DFT results

With DFT (PBEsol), we obtain for In4O12ScY3 [#6] a volume of 12.6 Å³ per atom.
With PET-OMat-S (machine-learned potential), we obtain for Co3Ni4 [I4/mmm] a volume of 10.8 Å³ per atom.
With PET-OMAD-S (machine-learned potential), we obtain for ZnInSiN3 [Cc] a volume of 11.8 Å³ per atom.
With PET-OMAD-S (machine-learned potential), we obtain for Au4Ba3In2 [#12] (under uniaxial strain of -1.6% in the [010] direction) a volume of 28.1 Å³ per atom.
Calculations on Cu2Ta [#227] with MACE-MPA-0 (machine-learned potential) yield a volume of 13.7 Å³ per atom.
Calculations on O4SiZn2 phase II (pressurized to 2.5 GPa) with rigid-ion Morse (force field) yield a volume of 11.1 Å³ per atom. Measurements on O4SiZn2 (R-3) at ambient pressure find a volume of 12.46 Å³/atom (diffraction).
With WC, we obtain for Lu2WMo [P4mm] a volume of 20.8 Å³ per atom.
Calculations on Al4As5BiIn2 [#156] (biaxially strained by -2.25% in the (0001) plane) with r2SCAN meta-GGA yield a volume of 25.2 Å³ per atom.
With HSE06 hybrid DFT, we obtain for AlLiSe2 [#122] a volume of 23.1 Å³ per atom.
With EAM (force field), we obtain for Pt2Ag3 [I4/mmm] a volume of 15.7 Å³ per atom.
With DFT (PBEsol), we obtain for Ga3InP2Sb2 [#119] a volume of 25.6 Å³ per atom.
Calculations on Ge3NiPdRu2Si [#1] (ordered P1 structure with 17% unlike-atom pairs) with PET-OMat-S (machine-learned potential) yield a volume of 14.7 Å³ per atom.
Calculations on MnPt [#123] with SevenNet-0 (machine-learned potential) (remark: doubtful: it relaxed to a cell whose proportions differ from the given one's by over 8%) yield a volume of 15.2 Å³ per atom. When it is measured, the volume is 14.66 Å³/atom (diffraction).
Calculations on CIn5N4 [#87] (biaxially strained by +0.75% in the (110) plane) with r2SCAN meta-GGA yield a volume of 13.0 Å³ per atom.
With DFT (PBEsol), we obtain for AlCd2GaHf2Ti2 [#25] a volume of 17.8 Å³ per atom.
With DFT (PBEsol), we obtain for Cu2Ag7 [P-31m] a volume of 15.6 Å³ per atom.